Computed values

| formula | symmetry | case | measured | method | result |
|---|---|---|---|---|---|
| orthorhombic VCaO$_{3}$ | Pnma | sodium-for-calcium substitution, 1/8 substitution | - | DFT (PBEsol) | density of states within about 0.4 eV of the Fermi level 0.345 states/eV per atom |
| KY2MnO5 | Immm, #71 | - | - | r2SCAN meta-GGA | density of states within about 0.4 eV of the Fermi level 0.167 states/eV per atom; spin polarisation near the Fermi level 100 %; largest spin moment on one atom 3.401 μB |
| δ-TaNO | - | - | TaNO (P21/c): volume 10.76 Å³/atom (diffraction) | DFT (PBEsol) | volume 13.0 Å³/atom |
| beta-GaS | - | tellurium-for-sulfur substitution, 1/16 substitution | undoped GaS (P63/mmc): band gap 2.5 eV | PBEsol0 | calculated widest gap near the Fermi level 2.867 eV; calculated gap between filled and empty levels 2.867 eV |